DFT results

| crystal | symmetry | experiment | theory | result |
|---|---|---|---|---|
| AlSb | Immm | AlSb (cubic, F-43m): density 4.26 g/cm³ (298 K) | GGA-PBE | ρ 5.315 g/cc; average nearest-neighbor distance ⟨d_NN⟩ 2.859 Å; lattice constant a 3.293 Å; b lattice parameter 4.936 Å; lattice constant c 5.718 Å; d_min(Al–any atom) 2.859 Å |
| PtZn | P6₃/mmc | - | GGA-PBEsol | ρ 13.09 g/cc; average nearest-neighbor distance ⟨d_NN⟩ 2.554 Å; lattice constant a 3.740 Å; lattice constant c 5.454 Å; mean distance d_avg of the 6 nearest atoms from the Zn site 2.554 Å |
| Ag₅In₃O₄ | Cm | - | GGA-PBEsol | ρ 7.093 g/cc; average nearest-neighbor distance ⟨d_NN⟩ 2.086 Å; lattice constant a 6.448 Å; b lattice parameter 6.664 Å; lattice constant c 10.40 Å; lattice parameter β (conventional cell) 96.61 degrees |
| GaLaMg | P6̄2m | a = 7.602, c = 4.596 Å | GGA-PBEsol | ρ 5.226 g/cc; average nearest-neighbor distance ⟨d_NN⟩ 2.989 Å; lattice constant a 7.481 Å; lattice constant c 4.581 Å; mean distance d_avg of the 15 nearest atoms from the La site 3.503 Å |
| AsB₈N₇ | Fmm2 | - | rev-vdW-DF2 | ρ 2.696 g/cc; average nearest-neighbor distance ⟨d_NN⟩ 1.497 Å; lattice constant a 5.266 Å; b lattice parameter 13.30 Å; lattice constant c 9.122 Å; mean distance d_avg of the 3 nearest atoms from the As site 1.744 Å |
| BiInS₂ | P3m1 | - | rev-vdW-DF2 | ρ 4.398 g/cc; average nearest-neighbor distance ⟨d_NN⟩ 2.688 Å; lattice constant a 4.626 Å; lattice constant c 7.904 Å; mean distance d_avg of the 4 nearest atoms from the In site 3.076 Å |
| ordered Ga₀.₅In₀.₅N | P3m1 | - | GGA-PBEsol | ρ 6.586 g/cc; average nearest-neighbor distance ⟨d_NN⟩ 1.993 Å; lattice constant a 3.354 Å; lattice constant c 5.501 Å; mean distance d_avg of the 4 nearest atoms from the In site 2.120 Å |
| InRu₂Ti | P4/mmm | - | GGA-PBEsol | ρ 10.00 g/cc; average nearest-neighbor distance ⟨d_NN⟩ 2.667 Å; lattice constant a 3.093 Å; lattice constant c 6.330 Å; mean distance d_avg of the 8 nearest atoms from the In site 2.771 Å |